Within HSE06, AgGa₃La₂Pd₃Pt (space group Cm) (-2% biaxial strain parallel to (001)) is found to have a density of states within about 0.4 eV of the Fermi energy of 0.377 states/eV per atom.
Within HSE06, PbMn2F6 (space group P-31m) (spins alternating (11-20) planes) is found to have a magnetic moment of 0.00 μB per atom.
Within HSE06, Cd3Zn2Te4Se (space group Cm) (at 3 GPa) is found to have a computed lowest direct bandgap of 1.707 eV and a hole effective mass (harmonic mean over directions) of 0.251 m₀.
HfMn₂Nb (space group P4/mmm) was studied in r²SCAN, where its density of states within about 0.2 eV of the Fermi energy equals 1.161 states/eV per atom, its average band velocity magnitude at EF equals 3.827 10⁵ m/s, its spin polarization near EF equals -33.94 % and its max. atomic spin moment ms equals 2.586 Bohr magnetons.
Within MACE-MPA-0 (machine-learned potential), In₄NPSb₂ (space group R3m) (-1.5% biaxial strain parallel to (0001)) is found to have a cell volume per atom of 27.6 Å3/atom.
Within PBEsol, hexagonal iron germanide (space group P6/mmm) is found to have a magnetic moment of 0.64 μB per atom. In experiments on FeGe (B20, P213), the saturation moment per atom is 0.5 μB (bulk, field-saturated helimagnet).
Ag₇In (space group Pmmm) was studied in vdW-DF3-opt2, where its cell volume per atom equals 17.8 Å3/atom.
Within vdW-DF2, AgBiSe₄Si (space group C2) (C2 site ordering) is found to have a CBM effective mass of 1.61 m₀.
Sn8SiC7 (space group P3m1) (at 2 GPa) was studied in r2SCAN+rVV10, where its lattice parameter a equals 3.173 angstrom, its unit cell dimension c equals 31.21 angstrom, its D_calc equals 6.478 g/cm^3, its mean distance to the closest neighbouring atom equals 2.036 angstrom and its mean first-shell distance at the Sn site equals 2.173 angstrom.
Ge₄P₄Ru (space group P1) (-1.5% strain applied along the [100] axis) was studied in r²SCAN, where its CBM effective mass equals 0.24 m₀.
Mg₂O₆ScW (space group R3) (R3 ordering, 75% unlike pairs) was studied in PET-OMat-S (machine-learned potential), where its energy relative to the R3 ordering with 100% unlike pairs equals 7.392 meV atom⁻¹.
Al₄Co₃Pt (space group P4/mmm) was studied in PBEsol (remark: without LO-TO splitting), where its ω_max(Γ) equals 406 cm^-1.
Cu₂Se₃Si (space group Cc) was studied in PET-OMat-S (machine-learned potential), where its cell volume per atom equals 21.3 Å3/atom.
Co₃Fe₃Pt₂ (space group Fmmm) (-0.75% biaxial strain parallel to (010)) was studied in r²SCAN (remark: doubtful: it relaxed to a cell whose proportions differ from the given one's by over 8%), where its cell volume per atom equals 12.6 Å3/atom.
Within r²SCAN, Mo₂Ti (space group P6₃/mmc) (using the TiCr₂ cell parameters) is found to have a density of states within about 0.4 eV of the Fermi energy of 0.658 states/eV per atom.
NiRu₃W₂ (space group Cm) (+2.4% biaxial strain parallel to (100)) was studied in PBEsol, where its density of states within about 0.2 eV of the Fermi energy equals 1.093 states/eV per atom, its elastic strain energy equals 22.08 meV atom⁻¹ and its average in-plane normal stress (+ tensile, − compressive) equals 10.46 GPa.
Co₂Fe₅Ni (space group I4/mmm) (-2% biaxial strain parallel to (001)) was studied in BEEF-vdW, where its density of states within about 0.2 eV of the Fermi energy equals 0.840 states/eV per atom, its spin polarization near EF equals -66.14 % and its max. atomic spin moment ms equals 2.697 Bohr magnetons.
Within MACE-MPA-0+D3(BJ) (machine-learned potential), CuSb₃Sr₂Zn₂ (space group P6₃/mmc) (at 1 gigapascals) is found to have a cell volume per atom of 25.4 Å3/atom.
Within r²SCAN, Mg3CdZn3O7 (space group R3m) is found to have a lattice parameter a of 3.260 angstrom, a unit cell dimension c of 56.70 angstrom, a D_calc of 4.710 g/cm^3, a mean distance to the closest neighbouring atom of 1.979 angstrom, a minimum first-shell coordination distance d_min of O of 1.948 angstrom and a longest O bond length in the first coordination shell of 2.213 angstrom.
RuTi (space group Imma) was studied in BEEF-vdW (remark: doubtful: it includes the strain energy of another functional's geometry), where its formation energy from the elements equals -0.52 eV atom⁻¹. When RuTi (Pm-3m) is measured, the formation enthalpy is -154 kJ/mol (calorimetry).
FeNi (space group P4/mmm) (using the FePt cell parameters) was studied in r2SCAN-L, where its density of states within about 0.2 eV of the Fermi energy equals 0.913 states/eV per atom, its average band velocity magnitude at EF equals 3.831 10⁵ m/s, its spin polarization near EF equals -62.60 % and its max. atomic spin moment ms equals 2.999 Bohr magnetons. In the lab, unstrained Fe0.5Ni0.5 (alloy, Fm-3m) shows an ordered moment of 2.54 μB (single crystal, for Fe, 300 K, disordered, neutron scattering).
AgCoTa (space group Cmcm) (+0.8% strain applied along the [010] axis) was studied in PBEsol, where its density of states within about 0.2 eV of the Fermi energy equals 0.637 states/eV per atom, its elastic strain energy equals 0.424 meV atom⁻¹ and its axial stress under uniaxial loading (tensile positive) equals 1.310 GPa.
Bi₂MgO₄ (space group C2/m) (at 1.5 gigapascals) was studied in PBEsol, where its hole effective mass (harmonic mean over directions) equals 0.867 m₀.
CdSbO2Cl (space group C2/m) was studied in HSE06 (remark: doubtful: the cell is unstable against strain in DFT), where its Voigt–Reuss–Hill shear modulus equals 19.74 GPa, its VRH Young's modulus equals 45.08 GPa, its Poisson's ratio (Hill) equals 0.142, its aggregate compressional wave velocity VP equals 2.947 km/s, its polycrystalline transverse sound velocity equals 1.904 km/s and its Debye temperature from elastic constants equals 235.7 K.